crystal & space group & method & remark & highest-frequency Γ mode without LO–TO splitting [1/cm] & measured \\
\hline
FeZrSbO6 & P21/c & r2SCAN meta-GGA & without LO-TO splitting & 763 & - \\
Dy2MgTiO6 & P2_1/c, monoclinic & PBE0 & without LO-TO splitting & 716 & - \\
YCr(BO3)2 & R-3, rhombohedral & r²SCAN+U & without LO-TO splitting & 1253 & - \\
kesterite Ag2ZnGeS4 & I-4 & r²SCANh & without LO-TO splitting & 383 & - \\
Ba3SrO4 & Pm-3m & r²SCANh & without LO-TO splitting & 239 & - \\
Li3AsO4 & Pmn21 & r²SCANh & without LO-TO splitting & 845 & highest zone-centre phonon 870 cm⁻¹ (powder, infrared absorption) \\
Na2AlSn(PO4)3 & Cc, monoclinic & PBE0 & without LO-TO splitting & 1256 & - \\
LiPN2 & I-42d, tetragonal & r²SCANh & without LO-TO splitting & 1082 & - \\
K3Lu(PO4)2 & P-3, trigonal & r²SCAN0 & without LO-TO splitting & 1190 & - \\
Mg2HgS3 & Fdd2, orthorhombic & r²SCAN+rVV10 & without LO-TO splitting & 384 & - \\
BiScS3 & R3c, rhombohedral & r²SCAN+rVV10 & without LO-TO splitting & 347 & - \\
CaMg2F6 & C2/m, monoclinic & r2SCAN meta-GGA & without LO-TO splitting & 564 & - \\